Calculated properties

Q: What does GGA-PBE give for trigonal InN3Y2 in P-3m1 (under an applied pressure of 10 GPa)?
A: The calculated E_gap is 1.30 eV.

Q: What does GGA-PBE give for trigonal CdS3Zn2 in P3m1 ((0001) biaxial strain, ε = -1.2%)?
A: The calculated E_gap is 1.38 eV.

Q: What does GGA-PBEsol give for monoclinic NiSc3Si3 in C2/m (-4.5% biaxial (001) strain at constant perpendicular cell length)?
A: The calculated E_gap is 0.00 eV.

Measurements on unstrained SSe3Sn4 (alloy, Pnma) find a band gap of 0.99 eV (77 K).
Q: What does HSEsol give for monoclinic SSe3Sn4 in Pm (under uniaxial strain of -1% in the [001] direction)?
A: The calculated E_gap is 1.04 eV.

Q: What does r²SCAN give for hexagonal N2NbZr in P-6m2 ((0001) biaxial strain, ε = +1.5%)?
A: The calculated E_gap is 0.00 eV.

Task: estimate the HSE06@PBE result for tetragonal InN2Y in P4/nmm (under uniaxial strain of -1.6% in the [110] direction).
Answer: calculated E_gap 1.69 eV

Q: What does WC give for cubic Ga2LiPt in Fm-3m?
A: The calculated E_gap is 0.00 eV.

Task: estimate the GGA-PBE result for tetragonal AuHf2 in I4/mmm (+4.5% biaxial (001) strain at constant perpendicular cell length).
Answer: calculated E_gap 0.00 eV

Q: What does r²SCAN give for tetragonal O6SrTi2Zr in P4/mmm (under an applied pressure of 4 GPa)?
A: The calculated E_gap is 0.00 eV.

Experiment gives O3SrTi (Pm-3m) a band gap of 3.2 eV (powder, photoelectrochemical photocurrent spectrum).
Task: estimate the GW (G0W0@PBE) result for cubic perovskite O3SrTi.
Answer: calculated E_gap 3.31 eV

Task: estimate the HSE result for orthorhombic Ga2La3Lu3O10 in Fmm2 (keeping the Eu3La3Ga2O10 lattice).
Answer: calculated E_gap 1.52 eV

Q: What does r²SCAN give for Hf2SnO6 in Immm?
A: The calculated E_gap is 2.42 eV.